Simulation summary

Calculations on Cu2ScAlSe4 (I-42m, tetragonal) ((001) biaxial strain, ε = +1%) with r2SCAN+D3(BJ)+SOC yield a computed lowest direct bandgap of 1.480 eV.

With hybrid DFT (HSE06), we obtain for CaLaAuCu (Amm2, orthorhombic) (remark: without LO-TO splitting) a maximum zone-center phonon frequency (no LO-TO splitting) of 180 cm⁻¹.

Calculations on TiSi3C4 (P3m1, trigonal) (under uniaxial strain of +2.4% in the [0001] direction) with DFT-PBEsol yield a volume per atom of 11 Å3/atom.

With PET-OMat-S (machine-learned potential), we obtain for Pd2Ag2Al (I4/mmm, tetragonal) a heat of formation of -0.5 eV per atom.

With PET-OMat-S (machine-learned potential), we obtain for Ta5Cr (C2/m, monoclinic) (remark: without LO-TO splitting) a maximum zone-center phonon frequency (no LO-TO splitting) of 216 cm⁻¹.

Calculations on CaMgGa2 (Fm-3m, cubic) with DFT (r2SCAN) yield a heat of formation of -0.3 eV per atom.

Calculations on HgCd2Sn2Te5 (Imm2, orthorhombic) (fixed HgPb2Sn2Te5 cell) with DFT (LDA) yield a DOS within ~0.2 eV of EF of 0.290 states/eV per atom.

With hybrid DFT (HSE06), we obtain for Ni2AuZn3 (P4/mmm, tetragonal) (fixed Ni2AuCu3 cell) (remark: doubtful) a DOS within ~0.2 eV of EF of 0.282 states/eV per atom.

With DFT (LDA), we obtain for Sc3As2S (Immm, orthorhombic) a volume per atom of 18 Å3/atom.

With DFT (LDA), we obtain for N (P63/mmc) a computed lowest direct bandgap of 6.538 eV. Experiment gives N2 (Pa-3) an optical gap of 8.5 eV (film, 6 K, VUV absorption).

Calculations on Fe2RuIn3 (P4/mmm, tetragonal) with DFT (LDA) (remark: doubtful: it includes the strain energy of another functional's geometry) yield a heat of formation of 0.2 eV per atom.

With DFT (r2SCAN), we obtain for wurtzite MgSe (P63mc, hexagonal) (under uniaxial strain of +1.5% in the [1-100] direction) a computed lowest direct bandgap of 3.302 eV. As measured, unstrained MgSe (zinc blende, F-43m) has a band gap of 4.05 eV (300 K).

Calculations on W2NbS3Se3 (Cm, monoclinic) with GFN1-xTB (tight binding) yield a DOS within ~0.2 eV of EF of 0.613 states/eV per atom.

With BEEF-vdW, we obtain for PbZn3TeSe3 (Pm, monoclinic) a heat of formation of -0.5 eV per atom.

Calculations on SrLuPt2Ga2 (P-3m1, trigonal) with AM05 yield a heat of formation of -0.9 eV per atom.

With DFT-PBEsol, we obtain for TiVGe (Ima2, orthorhombic) (remark: without LO-TO splitting) a maximum zone-center phonon frequency (no LO-TO splitting) of 365 cm⁻¹.

With DFT (r2SCAN), we obtain for Nb3Co4Zn (R-3m, rhombohedral) (fixed Cr3Co4Zn cell) a lowest zone-centre optic mode frequency (negative when imaginary) of 47.74 cm⁻¹.

With PET-OMat-S (machine-learned potential), we obtain for Ti2GaB6 (R-3m) a Voigt–Reuss–Hill shear modulus of 173.9 GPa, a Young's modulus E in the Hill approximation of 420.6 GPa, an elastic stiffness c11 of 561.1 GPa, an elastic stiffness c12 of 126.0 GPa, an elastic stiffness c13 of 107.6 GPa and an elastic stiffness c33 of 394.9 GPa.

Calculations on RhGaS (Pmn21, orthorhombic) with DFT-PBEsol (remark: without LO-TO splitting) yield a maximum zone-center phonon frequency (no LO-TO splitting) of 409 cm⁻¹.

With DFT (r2SCAN), we obtain for Rb2CaI3Cl (Immm, orthorhombic) a mean high-frequency relative permittivity of 2.832 and a direction-averaged n(0) of 1.683.

Calculations on ScIrAg6 (Fm-3m, cubic) with DFT (r2SCAN) yield a mass density of 10.71 g cm⁻³, a nearest-neighbor distance averaged over all atoms of 2.894 Å, a cell parameter a of 8.186 Å and an average distance from the Ag site to its 12 nearest neighbors of 2.894 Å.

With PBEsol+DMFT, we obtain for Na2MoBr6 (R-3, rhombohedral) (under uniaxial strain of -3% in the [11-20] direction) a maximum PM-phase persistent d-shell moment of 1.926 μB and a largest instantaneous d-electron local moment of 2.364 μB.

Calculations on GdSF (P4/nmm) with SevenNet-l3i5+D3(BJ) (machine-learned potential) yield a heat of formation of -3.2 eV per atom.

With DFT (r2SCAN), we obtain for MgHfZrIn (P2/m, monoclinic) a DOS within ~0.4 eV of EF of 0.762 states/eV per atom, a highest Γ-point phonon frequency of the simulation cell of 272.1 cm⁻¹ and a formation energy referenced to the P4/mmm phases of MgZr2In and MgHf2In of -3.146 meV atom⁻¹.

Calculations on Zr4C3P (Pm-3m, cubic) with hybrid DFT (HSE06) yield a volume per atom of 14 Å3/atom.

Calculations on NbAsP (P4/nmm, tetragonal) with PET-OMat-S (machine-learned potential) yield a volume per atom of 16 Å3/atom.

Calculations on NiAs-type BaO (-3% (11-20) biaxial strain, out-of-plane dimension fixed) with MGGAC yield a computed lowest direct bandgap of 3.016 eV. In experiments on unstrained BaO (NaCl type, Fm-3m), the smallest direct gap is 3.98 eV (single crystal, 2 K, direct gap at X point).

With DFT (r2SCAN), we obtain for stannite Cu2HgGeS4 (uniaxial strain ∥ [110]: -2.25%, transverse dimensions constant) a lowest zone-centre optic mode frequency (negative when imaginary) of 41.04 cm⁻¹.

Calculations on Hf3RuZn2 (P4/mmm) with PET-OMAD-S (machine-learned potential) yield a bulk modulus B of 134 GPa.

With hybrid DFT (HSE06), we obtain for SbSeO (I4/mmm, tetragonal) (fixed SbSO cell) (remark: without LO-TO splitting) a maximum zone-center phonon frequency (no LO-TO splitting) of 429 cm⁻¹.

With optB88-vdW, we obtain for Co4AlIn2Ge (Pmmm, orthorhombic) ((001) biaxial strain, ε = +1.5%) a net magnetization of 0.2 μB per atom.

Calculations on Ti5Al2 (C2/m, monoclinic) with EAM (force field) (remark: doubtful: it relaxed to a cell whose proportions differ from the given one's by over 8%) yield a lowest zone-centre optic mode frequency (negative when imaginary) of 149.8 cm⁻¹.